PBE gives zinc-blende tin carbide in F-43m, No. 216 (at 8 GPa) a volume per atom of 16 Å3/atom. PBE predicts that Ag2Cu3NiSn2 in Pm, No. 6 (-3% biaxial strain parallel to (100)) has a lattice constant a of 5.113 angstrom, a cell parameter along the b axis of 4.332 angstrom, a lattice parameter c of 5.706 angstrom, a volumetric mass density of 9.234 g cm⁻³, a nearest-neighbor distance averaged over all atoms of 2.669 angstrom and a minimum first-shell coordination distance d_min of Sn of 2.693 angstrom. PBE predicts that Lu3V3Sb4 in I-43d has a magnetization M of 1.1 Bohr magnetons per atom. Measurements on Co2CrGa (Fm-3m) find a volume of 12.23 Å³/atom (diffraction). PBEsol predicts that Co2CrGa in Fm-3m has a volume per atom of 11 Å3/atom. Experiment gives NbN (P-6m2) a volume of 10.44 Å³/atom (diffraction). PBE predicts that WC-type niobium mononitride in P-6m2, No. 187 has a volume per atom of 11 Å3/atom. BLYP predicts that KBiO2 in R-3m, No. 166 (same cell size and shape as RbBiO2) has a directional harmonic mean hole mass ⟨1/m_h*⟩⁻¹ of 2.721 m₀. PBE gives MgVPCl in P4/mmm, No. 123 (-1.5% biaxial strain parallel to (001)) a magnetization M of 0.0 Bohr magnetons per atom. PBE gives HfTi2GeO8 in Cm, No. 8 a formation energy of -2.7 eV atom⁻¹.